{"compound": "Cu₈Li₆Mo₁₂O₄₈Zn", "space_group": "P1, No. 1", "method": "r²SCAN", "remark": "the magnetic order is undecided", "site magnetic moment (max.) [Bohr magnetons]": 0.68, "saturation magnetisation μ_0M_s [T]": 0.00, "energetic preference for ferromagnetism over the lowest-lying alternative ordering [meV per magnetic atom]": -11}
{"compound": "Cd8Zn3PtTe12", "space_group": "P1", "method": "r2SCANh", "site magnetic moment (max.) [Bohr magnetons]": 0.70, "saturation magnetisation μ_0M_s [T]": 0.00}
{"compound": "Sn₂U", "space_group": "Cmmm, No. 65", "method": "r²SCAN", "site magnetic moment (max.) [Bohr magnetons]": 2.56, "saturation magnetisation μ_0M_s [T]": 0.00, "abs((N_↑ − N_↓)/(N_↑ + N_↓)) at E_F [%]": 0.00, "energetic preference for ferromagnetism over the lowest-lying alternative ordering [meV per magnetic atom]": -72, "observed": "ordered moment = 1.56 μB (for U, 1.5 K, neutron powder diffraction)"}
{"compound": "Nb2Au3", "space_group": "I4/mmm", "method": "r²SCAN", "site magnetic moment (max.) [Bohr magnetons]": 0.42, "saturation magnetisation μ_0M_s [T]": 0.00, "abs((N_↑ − N_↓)/(N_↑ + N_↓)) at E_F [%]": 0.00, "energetic preference for ferromagnetism over the lowest-lying alternative ordering [meV per magnetic atom]": -26}
{"compound": "O₃₂TcV₈Y₇", "space_group": "I4̄, No. 82", "method": "r²SCAN", "remark": "the magnetic order is undecided", "site magnetic moment (max.) [Bohr magnetons]": 2.49, "saturation magnetisation μ_0M_s [T]": 0.08, "energetic preference for ferromagnetism over the lowest-lying alternative ordering [meV per magnetic atom]": 0.0}
{"compound": "AsCu₂O₇V", "space_group": "P1̄, No. 2", "method": "r2SCAN+U+rVV10", "site magnetic moment (max.) [Bohr magnetons]": 0.74, "saturation magnetisation μ_0M_s [T]": 0.00, "energetic preference for ferromagnetism over the lowest-lying alternative ordering [meV per magnetic atom]": -7}
{"compound": "Fe2GaO2(BO3)", "space_group": "Pbam", "method": "r2SCAN+U", "remark": "the magnetic order is undecided", "site magnetic moment (max.) [Bohr magnetons]": 3.41, "saturation magnetisation μ_0M_s [T]": 0.53, "energetic preference for ferromagnetism over the lowest-lying alternative ordering [meV per magnetic atom]": -13}
{"compound": "Mg14FeSnSi8O32", "space_group": "P-1", "method": "r2SCANh", "remark": "the magnetic order is undecided", "site magnetic moment (max.) [Bohr magnetons]": 3.49, "saturation magnetisation μ_0M_s [T]": 0.08}
{"compound": "hexagonal close-packed Ni", "method": "r²SCAN", "site magnetic moment (max.) [Bohr magnetons]": 0.79, "saturation magnetisation μ_0M_s [T]": 0.80, "abs((N_↑ − N_↓)/(N_↑ + N_↓)) at E_F [%]": 81, "energetic preference for ferromagnetism over the lowest-lying alternative ordering [meV per magnetic atom]": 39, "observed": "Ni (Fm-3m): ordered moment = 0.6 μB (for Ni, reduced to saturation at 0 K), saturation magnetisation = 0.609 T (300 K)"}
{"compound": "Zr2Ti2Co2Al5", "space_group": "P2/m", "method": "r²SCAN", "site magnetic moment (max.) [Bohr magnetons]": 0.85, "saturation magnetisation μ_0M_s [T]": 0.00, "abs((N_↑ − N_↓)/(N_↑ + N_↓)) at E_F [%]": 0.00, "energetic preference for ferromagnetism over the lowest-lying alternative ordering [meV per magnetic atom]": -17}
{"compound": "NaMn7O12", "space_group": "Im-3", "method": "r²SCAN", "site magnetic moment (max.) [Bohr magnetons]": 3.33, "saturation magnetisation μ_0M_s [T]": 1.56, "abs((N_↑ − N_↓)/(N_↑ + N_↓)) at E_F [%]": 100}
{"compound": "CoO₂", "space_group": "I4/m, No. 87", "method": "HSE", "site magnetic moment (max.) [Bohr magnetons]": 0.87, "saturation magnetisation μ_0M_s [T]": 0.00, "energetic preference for ferromagnetism over the lowest-lying alternative ordering [meV per magnetic atom]": -10}
{"compound": "CGd₂N₆Si₄", "space_group": "P2₁/c, No. 14", "method": "r²SCAN", "remark": "the magnetic order is undecided", "site magnetic moment (max.) [Bohr magnetons]": 6.88, "saturation magnetisation μ_0M_s [T]": 0.00, "energetic preference for ferromagnetism over the lowest-lying alternative ordering [meV per magnetic atom]": -1}
{"compound": "α-IrV", "space_group": "Cmmm, No. 65", "method": "r²SCAN", "remark": "the magnetic order is undecided", "site magnetic moment (max.) [Bohr magnetons]": 0.28, "saturation magnetisation μ_0M_s [T]": 0.00, "abs((N_↑ − N_↓)/(N_↑ + N_↓)) at E_F [%]": 0.00, "energetic preference for ferromagnetism over the lowest-lying alternative ordering [meV per magnetic atom]": -1}
{"compound": "GeMn₂Pt₅", "space_group": "Cmmm, No. 65", "method": "r²SCAN", "site magnetic moment (max.) [Bohr magnetons]": 4.14, "saturation magnetisation μ_0M_s [T]": 0.00, "abs((N_↑ − N_↓)/(N_↑ + N_↓)) at E_F [%]": 0.00, "energetic preference for ferromagnetism over the lowest-lying alternative ordering [meV per magnetic atom]": -34}
{"compound": "MoO₆Sc₃", "space_group": "R3̄, No. 148", "method": "r2SCAN+U+rVV10", "site magnetic moment (max.) [Bohr magnetons]": 1.73, "saturation magnetisation μ_0M_s [T]": 0.00, "energetic preference for ferromagnetism over the lowest-lying alternative ordering [meV per magnetic atom]": -2}
{"compound": "SrPrEuNbO6", "space_group": "P-1", "method": "r2SCAN+rVV10", "remark": "4f moments left out", "site magnetic moment (max.) [Bohr magnetons]": 6.61, "saturation magnetisation μ_0M_s [T]": 0.00, "energetic preference for ferromagnetism over the lowest-lying alternative ordering [meV per magnetic atom]": -2}
{"compound": "Sb₃Sr₅", "space_group": "P6₃/mcm, No. 193", "method": "r2SCAN+rVV10", "site magnetic moment (max.) [Bohr magnetons]": 0.06, "saturation magnetisation μ_0M_s [T]": 0.04, "abs((N_↑ − N_↓)/(N_↑ + N_↓)) at E_F [%]": 13}
{"compound": "AuMo₇O₄₈Sc₁₆", "space_group": "Fmmm, No. 69", "method": "r²SCAN", "remark": "the magnetic order is undecided", "site magnetic moment (max.) [Bohr magnetons]": 0.06, "saturation magnetisation μ_0M_s [T]": 0.00, "abs((N_↑ − N_↓)/(N_↑ + N_↓)) at E_F [%]": 30}
{"compound": "Mn₂RhTi₃", "space_group": "P3̄m1, No. 164", "method": "r²SCAN", "site magnetic moment (max.) [Bohr magnetons]": 0.99, "saturation magnetisation μ_0M_s [T]": 0.08, "abs((N_↑ − N_↓)/(N_↑ + N_↓)) at E_F [%]": 52, "energetic preference for ferromagnetism over the lowest-lying alternative ordering [meV per magnetic atom]": 27}
{"compound": "Pb7CrSn8Te16", "space_group": "P1", "method": "HSEsol", "site magnetic moment (max.) [Bohr magnetons]": 3.96, "saturation magnetisation μ_0M_s [T]": 0.05}
{"compound": "Ba₈N₈O₁₆Ta₇W", "space_group": "P4mm, No. 99", "method": "r²SCAN", "site magnetic moment (max.) [Bohr magnetons]": 0.25, "saturation magnetisation μ_0M_s [T]": 0.00, "energetic preference for ferromagnetism over the lowest-lying alternative ordering [meV per magnetic atom]": -52}
{"compound": "Ba₈C₈F₁₆O₂₄TcZn₇", "space_group": "P6̄, No. 174", "method": "PBE0", "remark": "the magnetic order is undecided", "site magnetic moment (max.) [Bohr magnetons]": 1.80, "saturation magnetisation μ_0M_s [T]": 0.04}
{"compound": "L12 Co₃Ta", "method": "r²SCAN", "site magnetic moment (max.) [Bohr magnetons]": 0.84, "saturation magnetisation μ_0M_s [T]": 0.45, "abs((N_↑ − N_↓)/(N_↑ + N_↓)) at E_F [%]": 92, "energetic preference for ferromagnetism over the lowest-lying alternative ordering [meV per magnetic atom]": 24}